First-principles data

## ordered Mg$_{0.25}$Zn$_{0.75}$O (11-20) surface [No. 156], 6.5 Å film
PBE+D3(BJ) results
remark: doubtful: it includes the strain energy of another functional's geometry
E$_{surf}$: 1.53 J/m2

## Al1 Li1 O2 [No. 92], nitrogen at the oxygen position, 12.5% N
mBJ results
cell spin magnetic moment: 1 μ_B
maximum site-projected spin moment: 0.561 μ_B

## In3 N1 P2 (11-20) surface [No. 156], 5.9 Å film
HSE06 results
calculated minimum direct band gap: 1.588 eV

## Au1 Rb1 S1 (100) surface [No. 63], 9.9 Å film
PW91 results
CBM depth below vacuum: 2.25 eV

## Bi4 S6 Sb4 Se1 Te5 [No. 6]
MACE-MPA-0+D3(BJ) (machine-learned potential) results
formation energy per atom: -0.33 eV per atom

## Mg3ZnO4 [Pm-3m]
r2SCAN results
atomic volume: 9.4 Å³ per atom

## As1 Ga2 In2 N3 [No. 42]
PET-OMAD-S (machine-learned potential) results
atomic volume: 15.8 Å³ per atom

## Al1 In1 O3 (11-20) surface [No. 160], 6.5 Å film
PBEsol results
calculated minimum direct band gap: 1.691 eV

## Co1 Si1 V1 (110) surface [No. 216], 7.6 Å film
LDA results
workfunction: 4.69 eV

## Hf1 O4 Sn1 [No. 88]
r2SCAN results
largest normal-mode wavenumber at the simulation cell's Brillouin-zone center: 737.3 cm⁻¹

## SnSiO4 [Pmn21], (100) surface, 7.4 Å film
PBEsol results
calculated minimum direct band gap: 0.569 eV

## Pt2Mo-type VNi$_2$
LDA results
atomic volume: 10.7 Å³ per atom
experimental value: volume 11.57 Å³/atom (diffraction)